MnGa4 [Im-3m] / rVV10 (remark: not the ground state) / calculated band gap 0.00 eV; vs expt.: band gap = 0 eV (a metal, no gap)